DFT results

Sr3V2O8 in C2, +0.8% biaxial strain in the (001) plane
functional: SOGGA11
remark: doubtful
CBM effective mass: 2.54 m_0

FeNi9Zn2 in P4/mmm, -3% biaxial strain in the (001) plane
functional: r²SCAN
N(E) within ~0.4 eV of E_F: 0.727 states/eV per atom
spin polarization near the Fermi level: -50.26 %
largest local spin magnetic moment μ_spin: 3.056 μB

wolframite-type InVO4, +0.8% biaxial strain in the (001) plane
functional: PET-OMAD-S (machine-learned potential)
V/N: 11 Å³/atom
lab value: unstrained InVO4 (Cmcm): volume = 13.53 Å³/atom (diffraction)

Mn2AgAl3 in P4/mmm
functional: PBEsol+SOC
N(E) within ~0.2 eV of E_F: 0.500 states/eV per atom
largest local spin magnetic moment μ_spin: 2.083 μB
highest atom-resolved orbital moment m_L in absolute value: 0.030 μB

AgCuHgSiSe4 in I-4
functional: PET-OMAD-S (machine-learned potential)
Hill-averaged shear modulus G_H: 19.69 GPa
VRH Young's modulus: 53.35 GPa
second-order elastic constant C11: 79.48 GPa
second-order elastic constant C12: 55.86 GPa
second-order elastic constant C13: 52.03 GPa
second-order elastic constant C33: 73.52 GPa

MoMnAs in P-43m, +1.5% uniaxial strain along [110]
functional: AM05
N(E) within ~0.4 eV of E_F: 0.482 states/eV per atom

CrZn3 in I4/mmm, spins alternating (100) planes
functional: HSE06
remark: doubtful: it includes the strain energy of another functional's geometry
E − E(FM start): 83.76 meV per Cr atom

YScCO in P6_3mc
functional: PBEsol
CBM effective mass: 0.79 m_0

Sc3Y2Ga2N7 in R3m
functional: r²SCAN
CBM effective mass: 0.40 m_0

MoO3 in Cmcm, +0.5% uniaxial strain along [010]
functional: r²SCAN+rVV10
cell length a: 3.749 Å
lattice parameter b: 14.03 Å
unit cell dimension c: 3.731 Å
crystal density: 4.872 g/cm^3
mean nearest-neighbour distance: 1.793 Å
distance from molybdenum to the closest atom in its first coordination shell: 1.669 Å
lab value: unstrained MoO3 (orthorhombic, Pnma): density = 4.692 g/cm³

Mg2Cu2PAs in P-6m2
functional: PET-MAD-S 1.6 (machine-learned potential)
second-order elastic constant C44: 5.78 GPa
Hill-averaged Poisson ratio: 0.398

V3ReS6Se2 in Imm2
functional: r²SCAN+D3(BJ)
largest local spin magnetic moment μ_spin: 1.078 μB